{"compound": "graphite (C)", "space_group": "P63/mmc", "system": "sheet, 4 layers", "method": "r2SCAN meta-GGA", "calculated band gap [eV]": 0.0, "lab value": "C (P63/mmc): band gap = 0.0 eV (film, 1 layer, electrical transport in field-effect transistors)"}
{"compound": "hexagonal gallium(III) phosphide", "system": "(10-10)-oriented surface, t_film = 6.6 Å", "method": "DFT (PBEsol)", "mean distance to the nearest neighbour [Å]": 2.296, "distance between the film's outermost nuclei [Å]": 4.886, "shortest distance between two atoms [Å]": 2.257}
{"compound": "RuNiAl2", "space_group": "Fm-3m", "system": "Mn substituting for Ni, 1 in 8", "method": "rev-vdW-DF2", "remark": "doubtful", "spin polarisation near the Fermi level [%]": -9.72, "net spin moment of the cell [μB]": 0.206, "largest spin moment on one atom [μB]": 0.345}
{"compound": "L21 LaCu2In", "system": "neutral In_La defect, 32-site supercell", "method": "DFT (PBEsol)", "mean outward shift of the defect site's first shell of neighbours [Å]": -0.377, "largest shift of a host atom [Å]": 0.856}
{"compound": "wurtzite CdTe", "space_group": "P63mc", "system": "(10-10) surface, 4.0 Å film", "method": "r2SCAN+D4", "electron affinity [eV]": 3.4, "lab value": "CdTe (cubic, F-43m): electron affinity = 4.28 eV"}
{"compound": "Pb4SeS3", "space_group": "Pm-3m", "method": "WC", "calculated band gap [eV]": 0.3}
{"compound": "rhombohedral Ba3Al3Si2Ge", "space_group": "R32, No. 155", "method": "r2SCAN meta-GGA", "volume [Å³/atom]": 28}
{"compound": "rhombohedral Ga3AlO6", "space_group": "R3, No. 146", "system": "Sn_Ga defect (site 2 of 3), 1 of 12 replaced", "method": "DFT (PBEsol)", "remark": "doubtful", "substitution energy [eV]": 2.9}
{"compound": "trigonal CoCuSn2", "space_group": "P-3m1, No. 164", "method": "DFT (PBEsol)", "lowest optical phonon at the zone centre (negative if imaginary) [cm⁻¹]": 135.9}
{"compound": "tetragonal Cd2MgZnTe4", "space_group": "I-4, No. 82", "system": "Cu_Cd defect (site 2 of 2), 1 of 8 replaced", "method": "DFT (PBE)", "lattice constant a [Å]": 6.450, "lattice constant c [Å]": 12.84, "mean distance from the doped site to its 4 nearest neighbours [Å]": 2.653, "change in volume per atom [%]": -2.127}
{"compound": "tetragonal RhCo4", "space_group": "I4/m, No. 87", "system": "(110)-oriented surface, t_film = 4.0 Å", "method": "r2SCAN meta-GGA", "density of states within about 0.2 eV of the Fermi level [states/eV per atom]": 0.877, "spin polarisation near the Fermi level [%]": -58.36, "largest spin moment on one atom [μB]": 2.137}
{"compound": "Sb2SSeTe", "system": "neutral Se vacancy in a sheet, 35-atom cell", "method": "HSE06 hybrid DFT", "calculated widest gap near the Fermi level [eV]": 0.566, "calculated gap between filled and empty levels [eV]": 0.426}